{"formula": "YInSc4N6", "sg": "Cmmm", "xc": "PET-MAD-S 1.6 (machine-learned potential)", "S-wave velocity of the polycrystalline material [km s⁻¹]": 5.063, "θD from elastic constants [K]": 723.8}
{"formula": "CdAl₂", "sg": "Immm, No. 71", "xc": "MACE-MPA-0 (machine-learned potential)", "remark": "doubtful: it relaxed to a cell whose proportions differ from the given one's by over 8%; without LO-TO splitting", "maximum zone-center phonon frequency (no LO-TO splitting) [cm^-1]": 228}
{"formula": "AlIn₂Ga₃As₆", "sg": "P31m, No. 157", "case": "(101̄0)-oriented surface, 6.1-Å-thick slab", "xc": "DFT (PBEsol)", "valence band maximum below the vacuum level [eV]": 5.21}
{"formula": "rutile-type calcium bromide", "case": "neutral Ca-site vacancy (V_Ca), supercell of 24 atoms", "xc": "DFT (r2SCAN)", "mean outward displacement of first-shell atoms from the defect site [Å]": -0.004, "maximum atomic displacement in the host lattice [Å]": 0.075}
{"formula": "RhAl₃", "sg": "P4/mmm, No. 123", "case": "(110)-oriented surface, 6.1-Å-thick slab", "xc": "DFT (LDA)", "remark": "doubtful: it includes the strain energy of another functional's geometry", "surface energy [J/m^2]": 1.70}
{"formula": "3R-MoS2", "sg": "R3m", "case": "sheet, 3 layers", "expt.": "MoS2 (P63/mmc): electron affinity 4 eV", "xc": "PBE+D3(BJ)", "remark": "doubtful", "CBM depth below vacuum [eV]": 4.32}
{"formula": "In₅AlN₆", "sg": "P3m1, No. 156", "case": "neutral interstitial N (Nᵢ), supercell of 36 atoms", "xc": "DFT (LDA)", "remark": "doubtful: the moment doesn't fit the electron count, so bands are partly filled on this k-mesh", "net magnetic moment of the simulation cell (spin only) [Bohr magnetons]": 1.125, "highest spin moment of any atom [Bohr magnetons]": 0.485}
{"formula": "ordered W₀.₅Mo₀.₅", "sg": "P2₁/m, No. 11", "case": "(001)-oriented surface, 5.2-Å-thick slab", "xc": "AM05", "WF [eV]": 3.70}
{"formula": "ordered In₀.₅GaAl₀.₅O₃", "sg": "R3, No. 146", "case": "Pb replacing In (Pb_In), substituted fraction x = 1/4", "xc": "PBE+D3(BJ)", "highest spin moment of any atom [Bohr magnetons]": 0.410}
{"formula": "cadmium oxide", "sg": "Fm3̄m, No. 225", "case": "(001)-oriented surface, 20.9-Å-thick slab", "xc": "DFT (LDA)", "remark": "doubtful", "WF [eV]": 5.18}
{"formula": "monoclinic gallium(III) sulfide", "expt.": "bulk modulus 49 GPa (powder, high-pressure X-ray diffraction data of Lai et al.)", "xc": "PBE+D3(BJ)", "compression modulus [GPa]": 41}
{"formula": "cobalt aluminide", "sg": "R3̄m, No. 166", "case": "neutral Al-site vacancy (V_Al), supercell of 32 atoms", "xc": "DFT (PBEsol)", "remark": "doubtful", "net magnetic moment of the simulation cell (spin only) [Bohr magnetons]": 11.61}
{"formula": "GaAl2Sb3", "sg": "Imm2", "case": "(010) surface, 6.5 Å film", "xc": "DFT (PBEsol)", "computed band gap [eV]": 0.00}
{"formula": "ordered Ge₂.₅Si₀.₅N₄", "sg": "R3̄m, No. 166", "xc": "DFT (LDA)", "computed widest DOS gap near the Fermi level EF [eV]": 2.068, "computed HOMO-LUMO gap [eV]": 2.068}
{"formula": "rhombohedral tungsten disulfide", "case": "2D slab, thickness of 2 layers", "expt.": "WS2 (R3m): optical gap 2.0 eV (nanostructure, 1 layer, 295 K, photoluminescence)", "xc": "PBE0@PBE", "computed band gap [eV]": 2.57}
{"formula": "ordered In₀.₇₅Ga₀.₂₅Se₀.₇₅S₀.₂₅", "sg": "P3m1, No. 156", "case": "neutral Ga-on-S antisite (Ga_S), supercell of 32 atoms", "xc": "PBE+D3(BJ)", "remark": "doubtful: the moment doesn't fit the electron count, so bands are partly filled on this k-mesh", "net magnetic moment of the simulation cell (spin only) [Bohr magnetons]": 0.556, "highest spin moment of any atom [Bohr magnetons]": 0.069}
{"formula": "antifluorite Mg2Ge", "sg": "Fm-3m", "case": "(111) surface, 11.0 Å film", "xc": "WC", "CBM depth below vacuum [eV]": 2.83}
{"formula": "VWSi₄", "sg": "Cmmm, No. 65", "xc": "DFT (r2SCAN)", "V/N [Å^3/atom]": 13.0}
{"formula": "Ti₂WSi₆", "sg": "C222, No. 21", "xc": "DFT (PBEsol)", "density of states within about 0.4 eV of the Fermi energy [states/eV per atom]": 0.304}
{"formula": "CoRu", "sg": "Cmcm, No. 63", "case": "(001)-oriented surface, 11.7-Å-thick slab", "xc": "DFT (LDA)", "magnetic moment [μB/atom]": 0.30}
{"formula": "Zn2InAl3O8", "sg": "P1", "case": "N substituting for O (site 1 of 8), 1 in 16", "xc": "DFT (PBE)", "net magnetic moment of the simulation cell (spin only) [Bohr magnetons]": 1, "highest spin moment of any atom [Bohr magnetons]": 0.698}
{"formula": "WFeCo₂P₂", "sg": "Pmn2₁, No. 31", "case": "(100)-oriented surface, 5.4-Å-thick slab", "xc": "DFT (PBEsol)", "avg. NN distance rNN [Å]": 2.218, "vertical distance between the film's topmost and bottommost nuclei [Å]": 4.115, "minimum nearest-neighbour distance [Å]": 2.127}
{"formula": "Nb₄C₃", "sg": "R3̄m, No. 166", "xc": "DFT (PBEsol)", "V/N [Å^3/atom]": 12.2}
{"formula": "YTiO3", "sg": "R3c", "xc": "DFT (PBE)", "D_calc [g/cc]": 5.034, "avg. NN distance rNN [Å]": 2.064, "unit-cell parameter a [Å]": 5.482, "unit-cell edge length c [Å]": 14.05, "average nearest-neighbor distance around Y (CN = 6) [Å]": 2.303, "average nearest-neighbor distance around Ti (CN = 6) [Å]": 2.061}